DFT results

B2 LiPd by optB86b-vdW → mean atomic volume 13.0 Å³ per atom [measured: volume = 13.31 Å³/atom (diffraction)]
Zr3Si3N8 (Imm2) by MACE-MPA-0 (machine-learned potential) (remark: without LO-TO splitting) → top zone-centre optical mode 755 cm^-1
strontium calcium hafnium oxide SrCaHf2O6 (P4/mmm) by HSE06 → theoretical energy band gap 5.34 eV
ZrTi3O8 (P-4m2) by PBE → effective mass of electrons 0.69 m0
CdSnSbBi (R3m), +0.75% equibiaxial strain in (0001) by PBEsol → mean atomic volume 35.9 Å³ per atom
magnesium zinc oxide MgZnO2 (P3m1), uniaxially strained by +1.6% along [0001] by PBE → average transverse strain -0.471 %
SnGe2SiO8 (Imm2), 12 GPa by vdW-DF-C09 → directionally averaged hole effective mass (harmonic mean) 1.275 m0
GeSiO4 (I-4), +0.75% equibiaxial strain in (001) by rigid-ion Morse (force field) (remark: doubtful) → E_strained − E_unstrained 0.716 meV atom⁻¹, average in-plane stress (tensile positive) 0.794 GPa
high quartz (SiO2) by PBE (remark: without LO-TO splitting) → top zone-centre optical mode 1163 cm^-1 [measured: SiO2 (rutile (stishovite), P42/mnm): highest zone-centre phonon = 967 cm⁻¹ (Raman scattering)]
Pd2TeSeS2 (Pc), uniaxially strained by +3.6% along [001] by r2SCAN → mean atomic volume 23.8 Å³ per atom
lithium indium iridium oxide LiInIr4O8 (F-43m), (001) biaxial strain, ε∥ = +2%, ε⊥ = 0 by PBE → theoretical energy band gap 0.00 eV
Pb2SiGe3 (P3m1), +2% equibiaxial strain in (0001) by PBE → mean atomic volume 30.1 Å³ per atom
lithium iron niobium oxide Li2Fe3NbO8 (R-3m) by WC (remark: not the ground state; doubtful: it includes the strain energy of another functional's geometry) → heat of formation -1.74 eV atom⁻¹
TaNb3C2N2 (Pmm2), +1.5% biaxial strain in the (001) plane, other dimensions held by PET-OMAD-S (machine-learned potential) → E_strained − E_unstrained 10.82 meV atom⁻¹, average in-plane stress (tensile positive) 10.20 GPa
indium aluminum nitride InAlN2 (P3m1), 20 GPa by PBEsol → minimum optical phonon frequency ω_min at the Γ point (imaginary modes negative) 125.6 cm^-1
Tb-Co-Ni compound TbCo2Ni3 (Cmmm), -1% equibiaxial strain in (100) by PET-OMat-S (machine-learned potential) → E_strained − E_unstrained 2.051 meV atom⁻¹, average in-plane stress (tensile positive) -2.465 GPa